First-principles data

formula; space group; system; theory; mean atomic volume [Å^3/atom]; experiment
Ge2Pt3Sn; P6/mmm; -; DFT (PBEsol); 18.6; -
BiPSiZn; I212121; -; HSE06 hybrid DFT; 24.2; -
anticotunnite Li2S; -; -; MACE-MPA-0+D3(BJ) (machine-learned potential); 13.6; Li2S (Fm-3m): volume = 15.62 Å³/atom (diffraction)
InN4Sc2Y; Cmmm; -0.5% biaxial strain in the (001) plane; DFT (PBEsol); 12.2; -